DFT results

r²SCAN+rVV10 gives MoSn3S8 (space group R-3m) (under biaxial strain of -3.6% in the (11-20) plane) a magnetization M of 0.17 μB/atom.
DFT-PBEsol predicts that Sr2MnBiO6 (space group Fm-3m) has a density of 6.777 g cm⁻³, a mean distance to the closest neighbouring atom of 2.113 Å, a length of lattice vector a of 8.065 Å and an average nearest-neighbor distance at the 6-coordinate Mn site of 1.898 Å.
r²SCAN+SOC predicts that vacancy-ordered double perovskite Cs2SnCl6 (space group Fm-3m) has a conduction-band effective mass of 0.61 m0.
PBE0@PBE predicts that high quartz (silica) (-2% [11-20] uniaxial strain) has a calculated band gap E_g of 8.13 eV. Experiment gives unstrained SiO2 (amorphous, fused silica) a band gap of 9.0 eV (298 K).
DFT-PBEsol gives trigonal potassium hexafluorogermanate (+1.5% [0001] uniaxial strain) a lowest ω_opt(Γ) (< 0 if imaginary) of 72.76 cm-1, an orientationally averaged electronic relative permittivity ε_r,∞ of 2.093, an orientationally averaged refractive index in the long-wavelength limit of 1.447 and a refractive index difference n_e − n_o of -0.014. In experiments on unstrained K2GeF6 (P-3m1), the refractive index is 1.383 (single crystal, at 589 nm, in the basal plane).
DFT-PBEsol predicts that Al2BP3 (space group C222) has an energy relative to the I-4m2 ordering of -41.27 meV/atom.
DFT-r2SCAN predicts that MgHgSeTe (space group R3m) (remark: without LO-TO splitting) has an ω_max(Γ) of 244 cm-1.
DFT-PBE predicts that ZrHf5N6 (space group C2/m) has a mean density of states in a window of roughly ±0.4 eV centred on E_F of 0.294 states/eV per atom.
CHGNet 0.3.0 (machine-learned potential) predicts that PbSn3S4 (space group R-3m) has a mean atomic volume of 25.5 Å^3/atom.
DFT (LDA) gives PtPd2 (space group Immm) a mean density of states in a window of roughly ±0.2 eV centred on E_F of 1.905 states/eV per atom and an average electron speed at the Fermi level of 3.007 10⁵ m/s.
DFT-PBE predicts that Na3Ag2F5 (space group Immm) (-1% uniaxial strain along [001]) has an energy difference ΔE with respect to the unstrained lattice of 0.260 meV/atom and a uniaxial stress (tension positive) of -0.458 GPa.
DFT-PBE predicts that Cu3Au-type Nb3Si has a mean atomic volume of 16.8 Å^3/atom. Measurements on Nb3Si (Pm-3m) find a volume of 18.79 Å³/atom (diffraction).
DFT-PBEsol predicts that Zr2Ti2CrN5 (space group Immm) (+3% [100] uniaxial strain) has a calculated band gap E_g of 0.00 eV.
DFT-PBEsol gives TaMo (space group Pm-3m) a mean atomic volume of 16.3 Å^3/atom.
PET-MAD-S 1.6 (machine-learned potential) gives In2GaP3 (space group I-4m2) a bulk modulus B of 69 GPa.
r²SCAN+rVV10 gives WSnS4 (space group P3m1) a mean density of states in a window of roughly ±0.2 eV centred on E_F of 0.218 states/eV per atom.